Simulation summary

VAu5As [P4/mmm] / PBEsol+DMFT (remark: not the ground state) / largest lasting magnetic moment of any d shell in the paramagnetic regime 3.162 Bohr magnetons / largest instantaneous d-shell magnetic moment 3.366 Bohr magnetons
PtN2 [Pa-3], +1.6% biaxial strain in the (001) plane, other dimensions held / r2SCAN+D3(BJ)+SOC / ΔE vs. the undeformed cell 12.39 meV per atom / avg. in-plane stress (+ = tension) 12.79 GPa
NbWGe2Si2 [C2/m], -1.6% biaxial strain in the (001) plane / LDA / mean atomic volume 14.1 Å³/atom
NbF₅ [P4/n, tetragonal], pressurized to 4.5 GPa / vdW-DF / mean atomic volume 12.7 Å³/atom; vs experimental value: NbF5 (C2/m) at ambient pressure: volume 14.72 Å³/atom (diffraction)
MgHgZn8Se6Te4 [C2] / PET-OMat-S (machine-learned potential) / Hill shear modulus 21.85 GPa / polycrystalline Young's modulus (Hill) 56.74 GPa / VRH Poisson's ratio 0.298 / polycrystalline longitudinal elastic wave velocity v_l 3.776 km s⁻¹ / v_t (polycrystal) 2.024 km s⁻¹ / Debye temperature from elastic wave velocities 224.4 K
BaSb₃ [P2₁/c, monoclinic] / PBEsol / bulk modulus B 27 GPa
H2Zn2O3 [P-3m1] / BEEF-vdW / single-crystal elastic constant C33 28.77 GPa / single-crystal elastic constant C44 10.18 GPa / VRH Poisson's ratio 0.287
Zr₃CrAl₂C₂ [P3m1, trigonal] / PBEsol / ΔH_f -0.51 eV/atom
Na₂MnSnSe₄ [I4̄, tetragonal] / PBEsol / maximum local spin moment 4.106 Bohr magnetons
Sr₂LaWO₆ [C2/m, monoclinic], under biaxial strain of -0.5% in the (001) plane / AM05 / DOS within ~0.2 eV of E_F 0.411 states/eV per atom
Fe₁₀Ga₅Sn [Immm, orthorhombic] / LDA / DOS within ~0.4 eV of E_F 1.042 states/eV per atom / spin polarization near the Fermi level -58.10 % / maximum local spin moment 1.962 Bohr magnetons
C4H5N3O5 [P-1], at 1 GPa / HSE06+D3(BJ) / calculated band-gap energy 3.56 eV